Calculated properties

GGA-PBEsol predicts that GeSi3O8 (space group Pmmm, no. 47) (under biaxial strain of +2.4% in the (001) plane) has a lattice constant a of 2.799 Å, a lattice constant b of 6.148 Å, a lattice constant c of 5.992 Å, a density of 4.587 g/cm³, a mean distance to the nearest neighbour of 1.819 Å and a shortest distance from O to its first shell of neighbours of 1.788 Å. GGA-PBE predicts that the silver copper selenide AgCu3Se2 (space group R-3m, no. 166) has a volume of 17.5 Å³/atom. GGA-PBE gives Al6N5P (space group Cm, no. 8) a volume of 12.0 Å³/atom. GGA-PBE predicts that WZ indium phosphide (+2% biaxial (0001) strain at constant perpendicular cell length) has a calculated smallest direct gap of 0.573 eV. Experiment gives InP (P63mc) a band gap of 1.42 eV (nanostructure, 300 K, photoluminescence).